First-principles data

| Formula | Symmetry | System | Theory | Calculated smallest direct gap [eV] | experiment |
|---|---|---|---|---|---|
| In2GaAlO6 | No. 146 | - | PBE | 2.091 | - |
| SiGeF8 | No. 12 | - | PBE0 | 7.591 | - |
| InGa2Al3N6 | No. 8 | - | HSE06+D3(BJ)-ATM | 3.244 | - |
| Ge2SSe | No. 31 | under biaxial strain of +0.8% in the (010) plane | PBE0@PBE | 2.339 | unstrained Ge2SSe (alloy, Pnma): smallest direct gap = 1.38 eV (polarised absorption and photoreflectance) |
| cubic PTO | No. 221 | - | HSEsol | 2.680 | - |
| anatase titania | - | under biaxial strain of -1% in the (001) plane | GW (G₀W₀@PBE) | 4.031 | unstrained TiO2 (anatase, I41/amd): smallest direct gap = 3.5 eV |
| InGa3Se3S | P3m1 | - | PBE+D4 | 0.572 | - |
| Sn2HfTiO6 | No. 123 | - | PBEsol | 1.089 | - |
| alpha-silicon nitride | No. 159 | under uniaxial strain of -1.5% in the [0001] direction, other dimensions fixed | PBEsol | 4.451 | unstrained Si3N4 (P31c): optical gap = 5.6 eV (powder, diffuse reflectance edge) |
| Cs3LuBr6 | Fm-3m | at 1.5 GPa | TASK | 6.549 | - |
| In3AlGa2Se6 | - | sheet, ε_biax = +2.4% in plane | GLLB-SC | 2.588 | - |
| BiAlO3 | No. 160 | (0001)-plane biaxial strain: +3%, cell clamped out of plane | PBE0@PBE | 4.923 | - |
| Mg4STe3 | No. 115 | - | HSE06@PBE | 2.849 | - |
| Zn3HgSeTe3 | No. 160 | - | PBEsol0 | 1.324 | - |
| SeS (selenium monosulfide) | No. 3 | under 1.5 GPa pressure | r²SCAN+rVV10 | 0.981 | - |
| BAlNP | No. 160 | under biaxial strain of +1% in the (0001) plane | PBEsol | 1.551 | - |
| LiBiSeTe | No. 31 | +2% strain applied along the [001] axis | LDA | 1.035 | - |
| 3R-WS2 | R3m | - | SCAN | 2.000 | smallest direct gap = 2.06 eV (3R, 77 K, A exciton transition energy, exciton binding not added) |
| Mg2Zn3O5 | No. 160 | - | r²SCAN | 1.718 | Zn0.6Mg0.4O (alloy, wurtzite, P63mc): optical gap = 4.35 eV (film, 298 K, approximate, excitonic absorption edge, barrier layers, optical transmittance) |
| Ca2AuN | No. 225 | under 5 GPa pressure | HSE06@PBE | 1.271 | - |
| KLiHI | P4mm | +1.5% biaxial strain in the (100) plane | MS2 | 4.283 | - |
| KLaTi2O6 | No. 121 | (001)-plane biaxial strain: +3%, cell clamped out of plane | PBE+rVV10L | 1.763 | - |
| 1T-tin(IV) sulfide | - | under biaxial strain of -1.6% in the (0001) plane | GW (G₀W₀@PBE) | 2.693 | unstrained SnS2 (P-3m1): smallest direct gap = 2.88 eV (optical measurement) |
| Ba2SrPbHf4O12 | I4/mmm | - | HSE06@PBE | 5.537 | - |